## Ca1 Mg3 P4 Zn2 in #164
an optimally tuned hybrid with spin-orbit coupling results
theoretical E_gap: 2.02 eV

## monoclinic scandium sesquioxide
HSE06 results
theoretical E_gap: 5.26 eV
experiment: Sc2O3 (Ia-3): band gap = 6.0 eV (approximate)

## NaGdS2 (sodium gadolinium sulfide) in #166
r²SCAN+rVV10 results
theoretical E_gap: 2.65 eV
experiment: NaGdS2 (R-3m): band gap = 3.76 eV (doped, band edge in photoluminescence excitation)

## In1 S2 Sc1 in #166
r²SCAN results
theoretical E_gap: 0.62 eV

## NpSeS in Cmcm
r²SCAN results
theoretical E_gap: 0.00 eV

## La1 Li1 S2 in #119
HSE06 results
theoretical E_gap: 1.73 eV

## InAl3P4 in P63mc
HSE06 results
theoretical E_gap: 2.32 eV

## Au1 Cs3 Se1 in #161
r²SCAN+rVV10 results
theoretical E_gap: 1.81 eV

## PdBrCl in P-1
HSE06 results
theoretical E_gap: 1.92 eV

## Br6 Cs2 Th1 in #225
DD-r²SCANH with spin-orbit coupling results
theoretical E_gap: 6.61 eV

## MnInAlTe4 in I-4
r²SCAN results
theoretical E_gap: 1.39 eV

## Au1 O2 Sc1 in #194
r²SCAN results
theoretical E_gap: 2.24 eV

## Ba3 Cl1 In1 O4 in #215
r²SCANh results
theoretical E_gap: 3.88 eV

## Li1 Se2 Y1 in #166
HSE06 results
theoretical E_gap: 2.39 eV

## BaMn2O2(AsO4) in I4mm
r²SCAN results
theoretical E_gap: 0.00 eV

## B3 Cl6 N3 in #146
r²SCAN+D4 results
theoretical E_gap: 2.99 eV

## Cr2 Cs2 Pt1 S4 in #69
PBE results
theoretical E_gap: 0.66 eV

## Al1 Cs1 S1 Te1 in #9
HSEsol results
theoretical E_gap: 3.72 eV

## Cs1 Hg1 Sb1 Se3 in #63
HSE06 results
theoretical E_gap: 1.03 eV
experiment: band gap = 1.6 eV (powder, diffuse reflectance)

## Hg1 Ir2 S4 in #227
HSE06 results
theoretical E_gap: 1.87 eV

## K6LaSb3 in Cmc21
HSE06 results
theoretical E_gap: 1.13 eV

## Cs2BiGaF6 in C2/m
HSE06 results
theoretical E_gap: 1.30 eV

## Al3 Ga1 Ru2 in #5
r²SCAN results
theoretical E_gap: 0.19 eV

## Ba2YInTe5 in Cmc21
HSE06 results
theoretical E_gap: 1.41 eV
experiment: band gap = 1.36 eV (powder, diffuse reflectance)

## RbHgF4 in I41/amd
r²SCAN results
theoretical E_gap: 0.82 eV

## As1 Cd4 Se4 Tl1 in #44
r²SCAN+rVV10 results
theoretical E_gap: 0.43 eV

## B6 La1 Mn12 in #12
r²SCAN results
theoretical E_gap: 0.00 eV

## ZnGa2GeN4 in I-4
HSE06 results
theoretical E_gap: 2.91 eV
experiment: ZnGa2GeN4 (alloy, P63mc): band gap = 3.02 eV

## PtTe2 in P-3m1
r²SCAN+D4 results
theoretical E_gap: 0.00 eV
experiment: PtTe2 (layered 1T, P-3m1): band gap = 0.5 eV (monolayer, scanning tunneling spectroscopy)

## Cl6 Na1 Rb2 Y1 in #225
HSE06 results
theoretical E_gap: 6.50 eV

## Ni3 Os3 W2 in #187
PBE results
theoretical E_gap: 0.00 eV

## Fe4 Lu1 Si2 in #136
PBEsol results
theoretical E_gap: 0.00 eV